Calculated properties

formula; space group; system; method; remark; calculated E_g [eV]; observed
ordered AlAs₀.₅P₀.₅; P3m1, #156; -; r2SCAN meta-GGA; -; 2.08; -
ordered Sc₀.₇₅In₀.₂₅N; Pm3̄m, #221; -0.8% biaxial strain in the (001) plane; DFT (PBE); -; 0.44; -
ScInO₃; R32, #155; on the lattice of ScGaO3; DFT (PBEsol); -; 3.58; -
LiScAuSn; F4̄3m, #216; -; BLYP; -; 0.00; -
Rh2O3; R-3c; -; revTPSS; -; 0.80; band gap 1.4 eV (I)
ordered PbSnI₃.₅Br₀.₅; -; 2D sheet, +1% biaxial strain in its plane; HSE06 hybrid DFT; -; 2.77; -
AlCu; P4/mmm, #123; +2% biaxial strain in the (110) plane; DFT (PBEsol); -; 0.00; unstrained AlCu (C2/m): band gap 0 eV (metallic, no gap)
ordered Sn₀.₂₅Ge₀.₂₅Si₀.₅O₂; P1, #1; +2.4% biaxial strain in the (001) plane, other dimensions held; HSE06@PBE; -; 5.04; -
ordered In₀.₇₅Ga₀.₂₅Se; P3m1, #156; +1% biaxial strain in the (0001) plane; PBEsol+D3(BJ); doubtful: the gap is so narrow that the bands may be crossed or inverted; 0.08; -
zinc-blende AlSb; -; +3% biaxial strain in the (001) plane; SCAN; -; 0.99; unstrained AlSb (F-43m): band gap 1.58 eV (indirect)
MgZn6O7; C2/m; on the lattice of CdZn6O7; HSE06 hybrid DFT; -; 2.45; -
ordered CoNiGe₀.₅Si₁.₅; Pm, #6; -; AM05; -; 0.00; -
NbSeI2; -; sheet, -1.2% biaxial strain in its plane; DFT (PBE); -; 0.56; -
SnBi₂Te₄; -; 2D sheet; DFT (PBE); -; 0.76; -
ordered HfGe₀.₅Si₀.₅O₄; I4̄m2, #119; +3% shear strain between [110] and [001]; DFT (PBEsol); -; 4.77; -
ordered Cd₀.₅Hg₀.₅S; R3m, #160; +2.4% biaxial strain in the (0001) plane, other dimensions held; HSE06@PBE; -; 0.89; -
CsScI₄; Cmmm, #65; -; r2SCAN meta-GGA; -; 1.97; -
Sr₂InTaN₄; C2/m, #12; -; DFT (PBE); -; 0.50; -
HfO₂; P4₂/nmc, #137; +2% uniaxial strain along [001], other dimensions held; DFT (PBE); -; 4.67; unstrained HfO2 (phase not stated): band gap 5.8 eV (approximate)
perovskite-type RbNbO₃; Amm2, #38; -; GW (G0W0 from PBE); -; 3.54; -
KSr₂AsCl₂; P6̄m2, #187; -; GW (G0W0 from LDA); -; 0.88; -
Zn₂NBr; P3m1, #156; -; PBE+rVV10L; doubtful: the gap is so narrow that the bands may be crossed or inverted; 0.03; Zn2NBr (Pna21): band gap 3.28 eV
InGaAlP₃; P3m1, #156; started as P3m1 (form 2); DFT (PBE); -; 0.93; -
ordered TiNCl₀.₅Br₀.₅; Pmm2, #25; -; PBEsol0; -; 2.27; -